DFT results

gamma-Ni2SiO4
functional: PBEsol+U
maximum spin magnetic moment on a single atom: 1.793 μ_B
lab value: Ni2SiO4 (Pnma): ordered moment = 2.03 μB (for Ni, 2 K, neutron powder diffraction)

W4Re3MoSn4 (space group Amm2)
functional: r2SCAN+rVV10
volume per atom: 18.1 Å³ per atom

Ba2TiRuO6 (space group P4/mmm), neutral Ti-on-Ru antisite (Ti_Ru), 40-atom cell, from the pure elements
functional: r2SCAN-L
remark: doubtful: it includes the strain energy of another functional's geometry
E_f: -6.66 eV

BiNiF6 (space group R-3), Zn-for-Ni substitution (Zn_Ni), 1 in 4
functional: GGA-PBEsol
remark: doubtful
degree of spin polarisation around EF: 57.75 %
total magnetization of the cell: 2 μ_B

MoPd7Rh (space group Fmm2)
functional: r²SCAN
calculated band gap: 0.00 eV

Ba2Pt (space group R-3m), (11-20) surface, 13.5 Å film
functional: HSE
calculated band gap: 0.00 eV

Mn3GeSn2 (space group P6/mmm), Sb-for-Sn substitution (Sb_Sn), 1 in 12
functional: r²SCAN
N(E) within ~0.4 eV of EF: 0.461 states/eV per atom
degree of spin polarisation around EF: -15.45 %
total magnetization of the cell: 45.52 μ_B
maximum spin magnetic moment on a single atom: 2.856 μ_B

MgMnO2 (space group P21/m), neutral O interstitial, 32-atom cell
functional: HSE
calculated maximum bandgap in the neighbourhood of the Fermi energy: 3.688 eV
calculated energy gap between occupied and unoccupied states: 3.688 eV
total magnetization of the cell: 0.000 μ_B
maximum spin magnetic moment on a single atom: 4.520 μ_B

La3Ir3Ga2 (space group P21/m), neutral Ga-on-Ir antisite (Ga_Ir) (8-fold site), 32-atom cell, from the pure elements
functional: vdW-DF-C09
remark: doubtful: it includes the strain energy of another functional's geometry
E_f: 0.28 eV

K2Mn3S4 (space group P2/c), neutral H interstitial defect (H_i), 36-atom cell
functional: r2SCANh
remark: not the ground state
calculated maximum bandgap in the neighbourhood of the Fermi energy: 1.626 eV
calculated energy gap between occupied and unoccupied states: 1.626 eV
total magnetization of the cell: 59 μ_B
maximum spin magnetic moment on a single atom: 4.462 μ_B

CoPt3Ni2 (space group C2/m), (100) surface, 12.9 Å film
functional: MS1
N(E) within ~0.2 eV of EF: 0.623 states/eV per atom
degree of spin polarisation around EF: -27.41 %
maximum spin magnetic moment on a single atom: 2.119 μ_B

Pd2AuTe6 (space group P-31m), neutral Te vacancy, 27-atom cell
functional: GGA-PBEsol
N(E) within ~0.4 eV of EF: 0.519 states/eV per atom

MgHg2Te3 (space group Imm2), (010) facet, 6.9 Å film
functional: PET-MAD-S 1.6+D3(BJ) (machine-learned potential)
γ_surf: 0.32 J/m^2

gamma-TiAl (space group P4/mmm), Mo-for-Ti substitution (Mo_Ti), 1 in 16
functional: GGA-PBEsol
N(E) within ~0.4 eV of EF: 0.849 states/eV per atom

L12 Ni3Fe, Nb-for-Ni substitution (Nb_Ni), 1 in 24
functional: GGA-PBEsol
N(E) within ~0.4 eV of EF: 0.914 states/eV per atom
degree of spin polarisation around EF: -54.36 %
total magnetization of the cell: 34.92 μ_B
maximum spin magnetic moment on a single atom: 2.853 μ_B

Cd4HgSSe4 (space group Imm2), (100) facet, 6.4 Å film
functional: HSE
E_vac − E_CBM: 4.07 eV